DFT results

Task: estimate the HSE06 hybrid DFT result for orthorhombic AsInS2Te (Imm2) (remark: doubtful: the step to a band edge, which was taken from another method's bands, may not hold here).
Answer: calculated lowest direct bandgap 0.633 eV

Q: What does r2SCAN meta-GGA give for ilmenite-type MgGeO3 (R-3)?
A: The calculated lowest direct bandgap is 4.995 eV.
In experiments on MgGeO3 (Pbca), the optical gap is 5.68 eV (polycrystal, 295 K, diffuse reflectance).

Task: estimate the DFT (PBEsol) result for rhombohedral AlN4Sc2Y (R3m) (remark: doubtful: the gap is so narrow that the bands may be crossed or inverted).
Answer: calculated lowest direct bandgap 1.253 eV

Task: estimate the mBJ result for tetragonal Al4AsP3 (P-4m2) (biaxial ε∥ = +1.5%, (001) plane).
Answer: calculated lowest direct bandgap 2.212 eV

Q: What does DFT (PBEsol) give for trigonal HfS2Se2Sn (P3m1)?
A: The calculated lowest direct bandgap is 0.871 eV.

Task: estimate the PBE+D3(BJ) result for trigonal HfS6SnZr (P3m1) (biaxial ε∥ = +2%, (0001) plane).
Answer: calculated lowest direct bandgap 1.335 eV

Q: What does LAK give for a sheet of WMoSe4 (+3.6% uniaxial strain in its plane, at right angles to a shortest lattice vector)?
A: The calculated lowest direct bandgap is 1.589 eV.

Task: estimate the GFN1-xTB (tight binding) result for trigonal GeSi (P3m1) (+3% biaxial strain in (11-20), no Poisson relaxation).
Answer: calculated lowest direct bandgap 0.657 eV

Q: What does GW (G0W0@PBEsol) give for tetragonal perovskite BaO3Ti?
A: The calculated lowest direct bandgap is 3.953 eV.
Experimentally, it has a smallest direct gap of 3.05 eV (tetragonal, single crystal, 298 K, from k^2 extrapolation, optical absorption edge).

Task: estimate the HSE06 hybrid DFT result for tetragonal N2SrTi (P4/nmm).
Answer: calculated lowest direct bandgap 1.864 eV
Experimentally, N2SrTi (P4/nmm) has a band gap of 1.63 eV (polycrystal, optical absorption edge).

Task: estimate the DFT (PBEsol) result for Tl3Br2I (P-6m2) (+1% uniaxial strain along [0001]).
Answer: calculated lowest direct bandgap 1.639 eV

Q: What does HSE06 hybrid DFT give for orthorhombic HfO8Ti3 (Cmmm) (biaxial ε∥ = +1%, (001) plane)?
A: The calculated lowest direct bandgap is 3.661 eV.

Q: What does DFT (PBEsol) give for orthorhombic AlLuO5Zr (Amm2) (at p = 6 GPa)?
A: The calculated lowest direct bandgap is 3.630 eV.

Task: estimate the GW (G0W0@PBE) result for trigonal BrIMg (P3m1) (+1.6% [11-20] uniaxial strain).
Answer: calculated lowest direct bandgap 4.824 eV

Task: estimate the GW (G0W0@PBE) result for trigonal Mo2S3Se (P3m1).
Answer: calculated lowest direct bandgap 1.741 eV

Task: estimate the HSE06@PBE result for AgLaTa2O7 (P4/mmm).
Answer: calculated lowest direct bandgap 3.478 eV

Q: What does HSE03 give for cubic N4Si3?
A: The calculated lowest direct bandgap is 4.410 eV.
Experimentally, it has a band gap of 4.85 eV (powder, soft X-ray emission and absorption).

Q: What does DFT (PBEsol) give for orthorhombic Ge6N8Sr (Imm2)?
A: The calculated lowest direct bandgap is 3.198 eV.

Q: What does DFT (PBE) give for cubic Ag3I4Na (P-43m)?
A: The calculated lowest direct bandgap is 1.812 eV.

Q: What does r2SCAN meta-GGA give for cubic AsBaCaLuO6 (F-43m)?
A: The calculated lowest direct bandgap is 3.713 eV.

Task: estimate the PBEsol0 result for GaScO3 (R32).
Answer: calculated lowest direct bandgap 6.386 eV

Task: estimate the HSE06 hybrid DFT result for orthorhombic Si5Sn3 (Cmm2) (+2% [100] uniaxial strain).
Answer: calculated lowest direct bandgap 0.413 eV

Task: estimate the r2SCAN meta-GGA result for orthorhombic InN2Sc (Pmn21) (+2.4% [001] uniaxial strain).
Answer: calculated lowest direct bandgap 1.835 eV

Task: estimate the r2SCAN meta-GGA result for monoclinic Al2N4ScY (P2/m) (biaxial ε∥ = -0.5%, (001) plane).
Answer: calculated lowest direct bandgap 1.038 eV